Calculations on Cs2PbO3 (Cmc2_1) (at 1 GPa) with TPSS (remark: doubtful) yield an orientationally averaged effective hole mass (harmonic average) of 3.068 m₀.
With PBEsol, we obtain for Sr2RuNbO6 (C2/m) (-1.6% biaxial strain in the (001) plane) an atomic volume of 12 Å^3/atom.
Calculations on ordered Mg0.6Cd0.4O (Immm) (+1% biaxial strain in the (001) plane) with MACE-MPA-0+D3(BJ) (machine-learned potential) yield an E_strained − E_unstrained of 1.764 meV atom⁻¹ and an avg. in-plane stress (+ = tension) of 2.541 GPa.
With PBE, we obtain for AlV (P-6m2) (+1.5% biaxial strain in the (0001) plane) an atomic volume of 15 Å^3/atom.
Calculations on P (Cmce) (+1% biaxial strain in the (010) plane, other dimensions held) with PBE+D3(BJ) yield an average nearest-neighbor distance of 2.242 Å, a shortest P–neighbor distance in the first coordination shell of 2.242 Å and a longest P–neighbour distance in the first coordination sphere of 2.252 Å.
Experimentally, LiInO2 (tetragonal, I41/amd) has a band gap of 4.0 eV (powder, UV-vis diffuse reflectance). Calculations on lithium indium oxide (R-3m) with HSE06 yield a calculated E_gap of 3.9 eV.
With PBEsol, we obtain for Al4P3As (Cm) a lowest zone-center optical phonon frequency (negative if imaginary) of 86.29 cm⁻¹.
When unstrained MgCuSb (F-43m) is measured, the volume is 19.55 Å³/atom (diffraction). Calculations on half-Heusler MgCuSb (F-43m) (-1.5% biaxial strain in the (001) plane) with PBE yield an atomic volume of 20 Å^3/atom.
In experiments on NiAl (Pm-3m), the shear modulus is 71.5 GPa (polycrystal, 295 K), the Young's modulus is 188 GPa (polycrystal, 298 K), the C11 is 204.6 GPa (single crystal), the C12 is 135.4 GPa (single crystal) and the C44 is 116 GPa. With AM05, we obtain for B2 NiAl (Pm-3m) a DOS within ~0.2 eV of EF of 0.410 states/eV per atom, an isotropic shear modulus μ (Hill approximation) of 83.10 GPa, a VRH-averaged elastic modulus E of 215.4 GPa, an elastic modulus C11 of 230.0 GPa, an elastic modulus C12 of 149.2 GPa and an elastic modulus C44 of 134.1 GPa.
Calculations on CoNi3Ge4 (Pm) (-3.6% biaxial strain in the (001) plane) with PBEsol yield a cell length a of 5.125 Å, a lattice parameter b of 3.249 Å, a unit-cell edge length c of 6.062 Å, a D_calc of 8.647 g/cm³, an average nearest-neighbor distance of 2.299 Å and a shortest Ge–neighbor distance in the first coordination shell of 2.287 Å.
Calculations on CoNiAl2 (Pm) with PET-OMat-S (machine-learned potential) yield a formation energy per atom of -0.6 eV/atom.
With PBEsol, we obtain for an atomically thin sheet of tin selenide (-1% biaxial strain in its plane) a calculated direct band gap of 0.889 eV.